crystal; symmetry; system; experimental value; method; atomic volume [Å³ per atom]
Pt5Au; P4/mmm; -; -; EAM (force field); 16
Pd3PtPb4; Pm; -; -; PET-MAD-S 1.6 (machine-learned potential); 21
AgCuIn4; P4/mmm; -; -; r²SCAN+D3(BJ); 22
hcp Ag; P63/mmc; -; volume 17.81 Å³/atom (diffraction); LDA; 16
Hg2Zn3S2Te3; R3m; biaxial ε∥ = -0.5%, (10-10) plane; -; r²SCAN+rVV10; 27
HfPt2Ni; P4/mmm; -; -; PET-OMat-S (machine-learned potential); 15
HfV3N2; Amm2; -; -; r²SCAN+rVV10; 12
HfRuAl2; F-43m; -; -; PBEsol; 16
ditungsten nitride; P6_3/mmc; -; -; r2SCAN; 12
Sn4GeSi3; R3m; -; -; BEEF-vdW; 29
MgWPt2; P4/mmm; -; -; PET-OMat-S (machine-learned potential); 16
BiAsSe3; R3m; pressurized to 3 GPa; -; BLYP+D3(BJ); 24
K4CdAs2; R-3m; -; volume 38.42 Å³/atom (diffraction); PBEsol; 38
MgSc2Se; R-3m; -; -; HSE06; 23
Al4PAsSb2; Pmm2; -; -; SevenNet-l3i5 (machine-learned potential); 26
BeOsPb; I4mm; -; -; PET-OMat-S (machine-learned potential); 16